Simulation summary

- La4Se3O4 [Amm2]: DFT-PBEsol calculated VBM–CBM gap 1.15 eV; vs measured: band gap 1.89 eV (diffuse reflectance)